First-principles data

Ge₃Si (No. 160), under biaxial strain of -1% in the (10-10) plane
functional: GFN1-xTB (tight binding)
remark: without LO-TO splitting
top optical phonon: 330 cm-1

germanium selenide, freestanding sheet, biaxial in-plane strain ε = -1.5%
functional: GGA-PBE
remark: without LO-TO splitting
top optical phonon: 228 cm-1

2H-germanium, under biaxial strain of +1.2% in the (0001) plane
functional: LDA
remark: without LO-TO splitting
top optical phonon: 284 cm-1
experiment: unstrained Ge (4-layer polytype, P63/mmc): highest zone-centre phonon 299 cm⁻¹ (powder, Raman)

GaScInN3 (P3m1)
functional: GGA-PBE
remark: without LO-TO splitting
top optical phonon: 599 cm-1

In₄Ga₃As₇ (No. 160), R3m-ordered, unlike-pair fraction 29%
functional: PET-OMAD-S+D3(BJ) (machine-learned potential)
remark: without LO-TO splitting
top optical phonon: 264 cm-1

Be2RuPt (P4/mmm), at 8 GPa
functional: PW91
remark: without LO-TO splitting
top optical phonon: 501 cm-1

rock-salt cadmium oxide
functional: r²SCAN
remark: without LO-TO splitting
top optical phonon: 270 cm-1
experiment: highest zone-centre phonon 262 cm⁻¹ (rocksalt, infrared measurements)

1T-platinum ditelluride
functional: LDA
remark: without LO-TO splitting
top optical phonon: 172 cm-1

cubic potassium antimonide, at 3 GPa
functional: PBE+D3
remark: without LO-TO splitting
top optical phonon: 138 cm-1

orthorhombic tridymite (silica) (No. 20), under biaxial strain of +2% in the (001) plane, other dimensions fixed
functional: non-SCC DFTB (tight binding)
remark: without LO-TO splitting
top optical phonon: 1243 cm-1
experiment: unstrained SiO2 (rutile (stishovite), P42/mnm): highest zone-centre phonon 967 cm⁻¹ (Raman scattering)

In₂Ga₂NAs₃ (No. 6)
functional: MACE-MPA-0+D3(BJ) (machine-learned potential)
remark: without LO-TO splitting
top optical phonon: 471 cm-1

ZrSiC2 (R3m), +2.25% uniaxial strain along [0001], other dimensions held
functional: GGA-PBEsol
remark: without LO-TO splitting
top optical phonon: 726 cm-1

LiCaAgAl (No. 216), at 10 GPa
functional: GGA-PBE
remark: without LO-TO splitting
top optical phonon: 361 cm-1

Ta3SbO10 (Pmm2)
functional: PET-MAD-S 1.6 (machine-learned potential)
remark: without LO-TO splitting
top optical phonon: 981 cm-1

zinc silicon nitride (No. 160)
functional: GGA-PBE
remark: without LO-TO splitting
top optical phonon: 985 cm-1

NiCoB2 (Pmn21)
functional: MACE-MPA-0 (machine-learned potential)
remark: without LO-TO splitting
top optical phonon: 679 cm-1